First-principles data

formula  space group  system  functional  remark  result  measured
YLuSc<sub>2</sub>O<sub>6</sub>  P-6m2  -  SevenNet-0 (machine-learned potential)  -  heat of formation -3.6 eV/atom  -
W2C  Pnnm  -  PET-OMAD-S (machine-learned potential)  -  Hill shear modulus 140.5 GPa; aggregate Young's modulus Y (VRH) 368.8 GPa; energy relative to the Pbcn phase -6.51 meV atom⁻¹; ν<sub>H</sub> 0.313; longitudinal acoustic velocity (polycrystalline average) 5.493 km/s; polycrystalline transverse sound velocity 2.868 km/s  W2C (P-31m): Poisson's ratio 0.286 (polycrystal); W2C (hexagonal): Young's modulus 428 GPa
Sc<sub>4</sub>InN<sub>5</sub>  R-3m  +1% biaxial strain in the (0001) plane  PBEsol  -  m<sub>e</sub>* 0.37 m0  -
CoAl<sub>3</sub>  Pm-3m  -  AM05  -  density of states N(E) averaged over approximately E<sub>F</sub> ± 0.2 eV 0.370 states/eV per atom  -
Ba<sub>2</sub>OsAlS<sub>6</sub>  Fm-3m  -  r2SCAN  -  mean atomic volume 22 Å³/atom  -
S  P3<sub>1</sub>21  -  PBE  -  computed min. direct gap 2.615 eV  -
La<sub>2</sub>Ga<sub>2</sub>P<sub>2</sub>SbAs  Pmm2  -  SevenNet-0 (machine-learned potential)  without LO-TO splitting  top zone-centre optical mode 291 1/cm  -
Ga5AlP6  Cm  -2% biaxial strain in the (001) plane  PBEsol  -  mean atomic volume 20 Å³/atom  -
pyrochlore-type La<sub>2</sub>Zr<sub>2</sub>O<sub>7</sub>  -  -  HSE06  -  computed bandgap energy 5.5 eV  -
Zn<sub>4</sub>SeS<sub>3</sub>  P-43m  -  PBEsol  -  mean atomic volume 20 Å³/atom  -
Si<sub>3</sub>GeSn<sub>2</sub>  I-4m2  -  PBE  -  mean atomic volume 26 Å³/atom  -
CdZnSn<sub>4</sub>O<sub>10</sub>  Amm2  -  r2SCAN  -  length of lattice vector a 10.54 angstrom; unit-cell edge length b 3.939 angstrom; unit-cell parameter c 10.53 angstrom; D<sub>calc</sub> 6.172 g cm⁻³; average nearest-neighbor distance ⟨d<sub>NN</sub>⟩ 2.030 angstrom; min. Cd–1NN distance 2.145 angstrom  -
SrZrO3  Pnma  -  r2SCAN  -  bulk modulus B<sub>0</sub> 160 GPa  bulk modulus 157 GPa (powder, quoted from McKnight et al. and Knight and Bull)
AlCoTeSe  P3m1  -  PBEsol  -  mean atomic volume 19 Å³/atom  -
LaYPt4Ge4  P4mm  -  PET-MAD-S 1.6 (machine-learned potential)  -  mean atomic volume 19 Å³/atom  -
CoTi2  Fm-3m  -  PBE  -  bulk modulus B<sub>0</sub> 131 GPa  -
WMoSe<sub>4</sub>  P-6m2  +1% biaxial strain in the (0001) plane  PET-MAD-S 1.6+D3(BJ) (machine-learned potential)  -  E<sub>strain</sub> 2.617 meV atom⁻¹; average in-plane stress (tensile positive) 1.974 GPa  -
Fe<sub>6</sub>CoPdNi<sub>2</sub>  P4mm  -  PBEsol  -  length of lattice vector a 2.640 angstrom; unit-cell parameter c 16.42 angstrom; D<sub>calc</sub> 8.967 g cm⁻³; average nearest-neighbor distance ⟨d<sub>NN</sub>⟩ 2.462 angstrom  -
WMoS4  R3m  +2.25% biaxial strain in the (0001) plane  PBE+D3(BJ)  -  computed min. direct gap 1.312 eV  unstrained Mo0.5W0.5S2 (alloy, 2H, P63/mmc): smallest direct gap 1.94 eV (80 K, reflectance spectroscopy)
trigonal Te  P3<sub>1</sub>21  at 4 GPa  LDA  -  lowest Γ-point phonon frequency excluding acoustic modes (imaginary reported as negative) 77.64 1/cm  -
InSbSeTe<sub>2</sub>  -  sheet, on the lattice of BiSbSeTe2  PBE  -  average nearest-neighbor distance ⟨d<sub>NN</sub>⟩ 2.960 angstrom; out-of-plane distance between the outermost atoms 6.740 angstrom; mean In-site bond distance (CN = 6) 2.963 angstrom  -
W<sub>4</sub>S<sub>5</sub>Se<sub>3</sub>  Pm  +3% biaxial strain in the (001) plane  PET-OMat-S+D3(BJ) (machine-learned potential)  -  mean atomic volume 19 Å³/atom  -
calcite (CaCO<sub>3</sub>)  -  -0.8% biaxial strain in the (0001) plane  PBEsol  -  m<sub>e</sub>* 1.82 m0  -
WSe<sub>3</sub>  Pm-3m  -  r2SCAN  -  density of states N(E) averaged over approximately E<sub>F</sub> ± 0.2 eV 0.689 states/eV per atom; Fermi velocity averaged over the Fermi surface 5.735 10⁵ m/s  -
Cd<sub>5</sub>S<sub>3</sub>Se<sub>2</sub>  R3m  +2% biaxial strain in the (0001) plane  LDA  -  direction-averaged hole mass m<sub>h</sub> (harmonic mean) 0.172 m0; E<sub>strain</sub> 6.217 meV atom⁻¹; average in-plane stress (tensile positive) 1.925 GPa  -
Ge<sub>3</sub>Hf<sub>3</sub>N<sub>8</sub>  P-6  -  PBEsol  -  computed min. direct gap 1.373 eV  -
zinc blende InSb  F-43m  +1% uniaxial strain along [111]  r2SCAN  -  mean atomic volume 35 Å³/atom  unstrained InSb (F-43m): volume 34.12 Å³/atom (diffraction)
GaAl<sub>2</sub>B<sub>3</sub>N<sub>6</sub>  Cm  +1.5% uniaxial strain along [010]  PBE0@PBE  -  computed min. direct gap 4.162 eV  -
trigonal In₂AlBi₃  No. 156  -  SevenNet-0 (machine-learned potential)  -  Hill shear modulus 10.03 GPa; aggregate Young's modulus Y (VRH) 27.20 GPa; elastic constant C<sub>11</sub> 45.93 GPa; elastic constant C<sub>12</sub> 24.88 GPa; elastic constant C<sub>13</sub> 23.36 GPa; elastic constant C<sub>33</sub> 48.15 GPa  -
Al<sub>2</sub>SeS  P-6m2  -3.6% biaxial strain in the (0001) plane, other dimensions held  PBE+D3(BJ)  -  E<sub>strain</sub> 26.26 meV atom⁻¹; average in-plane stress (tensile positive) -5.440 GPa  -
InBP<sub>2</sub>  P3m1  -  PBE+D3(BJ)  -  mean atomic volume 16 Å³/atom  -
ZrGeSi<sub>4</sub>N<sub>8</sub>  Pm  -2.4% biaxial strain in the (001) plane  MACE-MPA-0 (machine-learned potential)  -  mean atomic volume 12 Å³/atom  -